{"formula": "AlB3N4", "sg": "Imm2, no. 44", "case": "under 4.5 GPa", "xc": "PBE+D3(BJ)", "remark": "doubtful", "electron effective mass [mₑ]": 0.75}
{"formula": "lanthanum yttrium oxide LaYO3", "sg": "P3m1, no. 156", "case": "-1.2% equibiaxial strain in (11-20)", "xc": "DFT-PBE", "static relative permittivity": 23.3, "observed": "LaYO3 (Pnma): static permittivity = 29 (film, La2O3 and Y2O3 combined 1:1)"}
{"formula": "yttrium scandium indium nitride YSc6InN8", "sg": "Pmm2, no. 25", "case": "+1.5% equibiaxial strain in (001), other strain components zero", "xc": "DFT-PBE", "mh* (harmonic average over directions) [mₑ]": 0.403, "strain energy Es [meV/atom]": 7.360, "avg. in-plane stress (+ = tension) [GPa]": 6.527}
{"formula": "Li-Ca-Zn compound LiCaZn2", "sg": "F-43m, no. 216", "xc": "DFT-PBEsol", "average volume per atom [Å3/atom]": 18.3}
{"formula": "cobalt germanide CoGe2", "sg": "Cmce, no. 64", "case": "-0.5% equibiaxial strain in (001)", "xc": "DFT-PBE", "electronic DOS in a window of about ±0.4 eV centered on the Fermi energy [states/eV per atom]": 0.401}
{"formula": "TlGaSSe", "sg": "P3m1, no. 156", "xc": "PBE+D3(BJ)", "crystallographic density Dx [g/cm3]": 6.170, "mean nearest-neighbour distance [angstrom]": 2.543, "a-axis lattice constant [angstrom]": 3.871, "c-axis lattice parameter [angstrom]": 15.97, "mean distance between the thallium site and the 4 closest atoms [angstrom]": 2.679}
{"formula": "PCl5", "sg": "P21/c, no. 14", "xc": "PBE+D3(BJ)", "min. optical phonon freq. at Γ (imag. as negative) [cm⁻¹]": 11.01, "mean high-frequency relative permittivity": 2.699, "directionally averaged long-wavelength refractive index": 1.643, "observed": "PCl5 (tetragonal, P4/n): refractive index = 1.674 (single crystal, at 589 nm, in the basal plane)"}
{"formula": "As4Se3S3", "case": "sheet, +4% uniaxial strain along a shortest lattice vector", "xc": "DFT-PBEsol", "mh* (harmonic average over directions) [mₑ]": 0.658, "strain energy Es [meV/atom]": 1.783, "2D uniaxial stress σ (positive in tension) [N/m]": 0.299}
{"formula": "lead tin telluride PbSn4Te5", "sg": "I4/mmm, no. 139", "case": "+1% equibiaxial strain in (100)", "xc": "DFT (LDA)", "strain energy Es [meV/atom]": 1.949, "avg. in-plane stress (+ = tension) [GPa]": 0.970}
{"formula": "HfSn3O8", "sg": "P-4m2", "xc": "DFT (r2SCAN)", "calculated Eg^dir [eV]": 2.016}
{"formula": "Al8P7As", "sg": "R3", "xc": "HSE06@PBE", "calculated bandgap energy [eV]": 1.61}
{"formula": "γ-Ca2SiO4", "case": "+2.4% equibiaxial strain in (010), other strain components zero", "xc": "PET-MAD-S 1.6 (machine-learned potential)", "strain energy Es [meV/atom]": 10.37, "avg. in-plane stress (+ = tension) [GPa]": 4.796}
{"formula": "ordered Ge0.875Si0.125", "sg": "P3m1, no. 156", "xc": "DFT-PBEsol", "average volume per atom [Å3/atom]": 22.5}
{"formula": "Ag-Cu-Al compound Ag2Cu2Al", "sg": "R3m, no. 160", "case": "under uniaxial strain of +3.6% in the [0001] direction, other dimensions fixed", "xc": "DFT-PBEsol", "remark": "doubtful", "stress along the uniaxial loading direction (positive for tension) [GPa]": 6.493}
{"formula": "cubic perovskite SrNbO3", "case": "uniaxially strained by -3% along [001]", "xc": "PET-OMAD-S (machine-learned potential)", "strain energy Es [meV/atom]": 13.30, "stress along the uniaxial loading direction (positive for tension) [GPa]": -11.57}
{"formula": "scheelite-type KTcO4", "case": "under 3 GPa", "xc": "MACE-MPA-0 (machine-learned potential)", "average volume per atom [Å3/atom]": 16.6, "observed": "KTcO4 (I41/a) at ambient pressure: volume = 16.99 Å³/atom (diffraction)"}
{"formula": "NaMnBi", "sg": "P4/nmm", "case": "+1.5% biaxial strain in the (110) plane", "xc": "DFT (LDA)", "calculated Eg^dir [eV]": 0.362}
{"formula": "ordered W0.75Mo0.25S2", "sg": "Imm2, no. 44", "case": "shear strain of +1.5% between the [001] and [010] directions", "xc": "PET-OMat-S+D3(BJ) (machine-learned potential)", "strain energy Es [meV/atom]": 0.173, "shear stress [GPa]": 0.199}
{"formula": "HCdOCl", "sg": "P63mc, no. 186", "xc": "DFT-PBE", "remark": "without LO-TO splitting", "highest-frequency Γ mode without LO–TO splitting [cm⁻¹]": 3646}
{"formula": "silver bismuth antimonide Ag4Bi3Sb", "sg": "P-6m2, no. 187", "xc": "DFT-PBEsol", "average volume per atom [Å3/atom]": 24.3}
{"formula": "CoPtCu2", "sg": "Pmmm", "xc": "DFT (LDA)", "electronic DOS in a window of about ±0.2 eV centered on the Fermi energy [states/eV per atom]": 1.221, "average band velocity magnitude at EF [10⁵ m/s]": 2.483, "spin polarization near EF [%]": -70.28, "maximum spin magnetic moment on a single atom [μB]": 1.636}
{"formula": "cubic CdF2", "case": "uniaxially strained by -4.5% along [110]", "xc": "GW (G0W0 from PBE)", "calculated bandgap energy [eV]": 5.45, "observed": "unstrained CdF2 (cubic fluorite, Fm-3m): band gap = 8.0 eV"}
{"formula": "VTeSe", "case": "2D sheet, at the lattice parameters of NbTeSe", "xc": "DFT-PBE", "remark": "without LO-TO splitting", "highest-frequency Γ mode without LO–TO splitting [cm⁻¹]": 288}
{"formula": "ordered Sc0.5Al0.5N", "sg": "P3m1, no. 156", "case": "at the lattice parameters of GaAlN2", "xc": "DFT (r2SCAN)", "static relative permittivity": 9.7}